Compound; Space group; Case; Theory; Remark; Calculated bandgap energy [eV]; observed
lead zinc sulfide Pb3ZnS4; Amm2; -; GW (G0W0@PBE); -; 1.08; -
I; P2/c; -1% equibiaxial strain in (001); TASK; -; 1.05; unstrained I (Cmce): band gap = 1.3 eV
sodium lanthanum vanadium oxide NaLaVO4; P4/nmm; uniaxial [001] strain of -2.25%; optB88-vdW; not the ground state; 0.00; -
Mo-Rh compound Mo4Rh; R-3m; -; hybrid DFT (HSE06); -; 0.00; Mo0.8Rh0.2 (alloy): band gap = 0 eV (a metal, no gap)
ferroelectric orthorhombic HfO2; -; -2% equibiaxial strain in (001); r2SCAN0; -; 7.17; unstrained HfO2 (amorphous): band gap = 5.7 eV (electron energy loss spectroscopy)
lead copper oxide PbCu2O3; Cmmm; -; PBEsol+DMFT; -; 1.33; -
platinum silicide Pt2Si; I4/mmm; uniaxial [001] strain of -2%; hybrid DFT (HSE06); -; 0.00; -
hafnium niobium vanadium sulfide Hf2NbV5S12; P1; -; hybrid DFT (HSE06); -; 1.34; -
SiC; P3m1; uniaxial [11-20] strain of -1.5%; DFT (r2SCAN); -; 1.96; unstrained SiC (4H, P63mc): band gap = 3.23 eV (300 K)
magnesium gallium telluride MgGa2Te4; I-4; -; AM05; -; 1.53; -
SnSi3O8; Pmmm; -; MS-B86bl; -; 3.36; -
rhombohedral perovskite AlBiO3; -; under +6.75% shear between [1-100] and [11-20]; DFT (r2SCAN); -; 3.19; -
VAg3SSe3; R3m; -; hybrid DFT (HSE06); -; 1.55; -
Al2CO; I-42d; -; DFT (r2SCAN); -; 2.32; -
cadmium tin oxide CdSn3O4; Amm2; +2% equibiaxial strain in (001); PBEsol+D3(BJ); -; 0.00; -
3R-InAgO2; -; -; WC; -; 0.28; band gap = 1.92 eV (α, delafossite)
ZnCdSeTe; I212121; P = 4 GPa; DD-r2SCANH; -; 2.05; -
rutile SnO2; P42/mnm; +3% biaxial strain in the (100) plane, other dimensions held; hybrid DFT (HSE06); -; 2.18; SnO2 (P42/mnm): band gap = 3.6 eV (n-type)
Ta-W-Mo compound TaWMo2; Cmmm; -; hybrid DFT (HSE06); -; 0.00; -
Mg2Pb2SeSTe2; Pm; -; DFT (r2SCAN); -; 1.01; -
Be2KBO3F2; R32; -; r2SCAN+D3(BJ); -; 7.14; optical gap = 8.43 eV (UV absorption edge)
Al3In3As5Sb; Cm; -; HISS+SOC; -; 1.41; -
potassium rubidium palladium oxide KRbPdO2; C2/m; -; DFT (LDA); -; 1.25; -
Ca6Se3O2; C2/m; -1% equibiaxial strain in (001); AM05; -; 0.00; -
Y2C electride; -; -; HSEsol; -; 0.00; band gap = 0 eV (metallic, no gap)
Ge2N2O; I4/mmm; -; hybrid DFT (HSE06); doubtful; 0.55; -
B2 AlY; -; -; r2SCAN+D3(BJ); -; 0.00; -
BiSbAlS4I; Cm; -; HSE06+D3(BJ); -; 2.05; -
sodium aluminum indium iodide Na4AlInI6; C2/m; -; hybrid DFT (HSE06); -; 2.68; -
Ga3In3As4P2; P3m1; -; hybrid DFT (HSE06); -; 0.74; -
BiSeBr; P63mc; +0.75% equibiaxial strain in (0001); HSE06+D3; -; 1.94; unstrained BiSeBr (Pnma): optical gap = 1.54 eV (light polarised E perpendicular to c)
Ga5P4Sb; Cm; -; hybrid DFT (HSE06); -; 1.51; -